trigonal SnSi2C3 (space group P3m1, No. 156) | PBEsol | a-axis lattice constant: 3.244 Å | length of lattice vector c: 7.998 Å | density: 4.805 g/cm3 | average nearest-neighbor distance: 1.918 Å | mean separation ⟨d⟩ between silicon and its 4 closest neighbors: 1.941 Å
orthorhombic ordered W0.5Mo0.5Se2 (space group Pmmn, No. 59) | PBE+D3(BJ) | a-axis lattice constant: 3.280 Å | b lattice parameter: 12.76 Å | length of lattice vector c: 5.682 Å | density: 8.321 g/cm3 | average nearest-neighbor distance: 2.531 Å | mean layer spacing: 6.378 Å
monoclinic SnGeSTe(010) (space group Cm, No. 8), d_slab = 8.4 Å | BLYP | VBM depth below vacuum: 4.52 eV
orthorhombic MnFeB2 (space group Pmc21, No. 26) | MACE-MPA-0 (machine-learned potential) (remark: without LO-TO splitting) | highest phonon wavenumber at q = 0 (without LO–TO splitting): 658 cm^-1
orthorhombic TaNiB2(001) (space group Pnma, No. 62), d_slab = 4.1 Å | PBEsol | work function Φ: 4.96 eV
wurtzite ZnO (space group P63mc, No. 186) | PBE | cell volume per atom: 12.3 A^3/atom [measured: volume 11.90 Å³/atom (293 K, diffraction)]
HfTiSi2 (space group P21/m) | PBE | density of states N(E) averaged over approximately EF ± 0.2 eV: 0.283 states/eV per atom
trigonal ordered SnS1.5Se0.5 (space group P3m1, No. 156), neutral H interstitial (H_i), 24-atom host supercell, chemical potentials taken from the elemental phases | PBE+D3(BJ) | energy of formation: 0.61 eV